| formula | symmetry | system | experiment | theory | remark | result |
|---|---|---|---|---|---|---|
| NbWCSi | P4/mmm | - | - | MACE-MPA-0 (machine-learned potential) | - | arithmetic mean of the Voigt and Reuss shear moduli 80.89 GPa; aggregate Young's modulus Y (VRH) 211.2 GPa; C11 328.1 GPa; C12 259.8 GPa; C13 31.28 GPa; C33 362.4 GPa |
| Hg2Zn2S3Se | P3m1 | - | - | HSEsol | - | theoretical VBM–CBM gap 0.60 eV |
| Cd4SeTe3 | Pmm2 | - | - | AM05 | - | structural energy difference relative to the Pm form -2.04 meV atom⁻¹ |
| Ca2Cu2CrO5 | Cmmm | - | - | PBE+U | - | E_form -2.06 eV atom⁻¹ |
| In3P2As | Cc | - | - | PBE | - | directional harmonic mean hole mass ⟨1/mh*⟩⁻¹ 0.068 m₀ |
| In2SeS | P6_3mc | - | - | r²SCAN+D3(BJ) | doubtful: it includes the strain energy of another functional's geometry | E_form -0.71 eV atom⁻¹ |
| Ni2BiPO6 | Cmcm | - | - | r2SCAN | - | maximum local spin moment 1.690 Bohr magnetons |
| TaVO5 | Pm | - | - | LDA | - | shortest center-to-vertex distance in the O coordination polyhedron 1.676 Å; distance from O to its farthest first-shell neighbor 2.090 Å |
| SnGe2Te3 | I4/mmm | P = 3 GPa | - | PBEsol | - | ΔV/V0 -5.115 % |
| InGa3Se4 | P3m1 | - | - | PBE+D3 | - | volume per atom 26.3 Å³/atom |
| SrAlGeH | P3m1 | - | - | PET-OMAD-S (machine-learned potential) | - | bulk modulus B0 50 GPa |
| ZrPtS4 | P-3m1 | - | - | LDA | doubtful: it includes the strain energy of another functional's geometry | E_form -1.10 eV atom⁻¹ |
| Ga2Al3As4Sb | R3m | - | - | PBEsol+D3 | - | theoretical VBM–CBM gap 0.26 eV |
| GaAlO3 | Cm | - | GaAlO3 (alloy, R-3c): band gap 6.45 eV (film, XPS energy-loss onset) | GLLB-SC | - | theoretical VBM–CBM gap 5.56 eV |
| Fe2PtNi | Pmm2 | - | - | EAM (force field) | - | volume per atom 11.7 Å³/atom |
| orthorhombic chromium monoboride | - | under uniaxial strain of -2% in the [010] direction | unstrained CrB (Cmcm): volume 8.50 Å³/atom (diffraction) | PET-OMat-S (machine-learned potential) | - | volume per atom 8.2 Å³/atom |
| PbWS2Se2 | Cm | - | - | r2SCAN | doubtful: it includes the strain energy of another functional's geometry | E_form -0.36 eV atom⁻¹ |
| BaSrTi2O6 | P4/mmm | +2.4% uniaxial strain along [100] | - | PBE | - | me* 0.58 m₀ |
| ZnTe | F-43m | +1% biaxial strain in the (110) plane | - | PBEsol | - | elastic strain energy 1.673 meV atom⁻¹; average in-plane stress (tensile positive) 0.955 GPa |
| GeSi5 | C2/m | - | - | PET-OMat-S (machine-learned potential) | - | E_form 0.02 eV atom⁻¹ |
| CrFeNi2P2 | P-62m | biaxially strained by -1.5% in the (0001) plane | - | PBE | - | net spin moment 0.43 μ_B/atom |
| Li7Pb2 | Cmmm | - | - | r2SCAN | - | density of states within about 0.4 eV of the Fermi energy 0.168 states/eV per atom |
| ScSi2NbO8 | I-4m2 | biaxially strained by +2.4% in the (001) plane | - | RPBE | - | directional harmonic mean hole mass ⟨1/mh*⟩⁻¹ 2.236 m₀ |
| HfZrMo4N6 | P3m1 | - | - | MACE-MPA-0 (machine-learned potential) | - | E_form -0.62 eV atom⁻¹ |